Simulation summary

Compound	Symmetry	System	Theory	Result	expt.
In2Bi	P-6m2	(11-20) surface, 10.9 Å thick	PBE	surface energy per unit area 0.32 J m-2	-
WMo3C4	Imm2	(100) surface, 7.2 Å thick	rev-vdW-DF2	workfunction 4.65 eV	-
In4AsN3	P-43m	-	PBEsol	modulus of rigidity (Hill average) 36.28 GPa; Young's modulus E in the Hill approximation 97.48 GPa; elastic constant C11 134.8 GPa; elastic constant C12 88.15 GPa; elastic constant C44 48.76 GPa; Poisson's ratio from the Hill-averaged bulk and shear moduli 0.343	-
HfTiS2Se2	Pm	two-dimensional structure, N = 2 layers	LDA	workfunction 5.80 eV	-
α-PbO2-type germania	-	neutral O self-interstitial (O(i)), cell size N_atoms = 24	HSE06	calculated widest band gap in the vicinity of the Fermi level 3.374 eV; calculated electronic gap between occupied and empty levels 3.374 eV	undoped GeO2 (rutile, P42/mnm): band gap = 4.68 eV (10 K, optical absorption)
α-MoSi2	I4/mmm	-	PBE	DOS near E_F (about ±0.2 eV) 0.078 states/eV per atom	-
CsCl-type ruthenium aluminide	-	-	r2SCAN	bulk elastic modulus 221 GPa	bulk modulus = 208 GPa (polycrystal, experimental column of Table 8)
HfMoN2	P-6m2	-	PBE	V/N 12.7 Å³/atom	-
PtSeTe	P3m1	(11-20) surface, 5.9 Å thick	PBEsol	mean nearest-neighbour distance 2.510 angstrom; film thickness (nucleus to nucleus) 3.731 angstrom; shortest nearest-neighbor distance 2.427 angstrom	-
Li3Ga2AlS6	C2/m	-	SevenNet-0 (machine-learned potential)	V/N 16.6 Å³/atom	-
NbSi2C3	P3m1	B substituting for C (next to 1 Nb and 3 Si), 1 in 12	RPBE	DOS near E_F (about ±0.4 eV) 0.324 states/eV per atom	-
CaMgF4	P4/mmm	-	GW (G0W0 from PBE)	calculated VBM–CBM gap 9.97 eV	-
RuZnB4	Pmm2	-	PBE	V/N 9.2 Å³/atom	-
CdSiNSb	P3m1	-	SevenNet-0 (machine-learned potential)	minimum optical phonon frequency ω_min at the Γ point (imaginary modes negative) 50.63 cm⁻¹	-
CuPt-ordered InGaAs2	R3m	(11-20) surface, 6.2 Å thick	r2SCAN	calculated min. direct gap 0.947 eV	Ga0.5In0.5As (alloy, F-43m): band gap = 0.72 eV (polycrystal, 300 K, direct, n = 5e16 to 2.5e18 cm-3, photoconductivity)
VSnH	P-6m2	-	PBEsol	lattice constant a 3.237 angstrom; c-axis length 4.078 angstrom; ρ 7.657 g/cm³; mean nearest-neighbour distance 2.168 angstrom; Sn–neighbour distance averaged over the 12 closest atoms 2.766 angstrom	-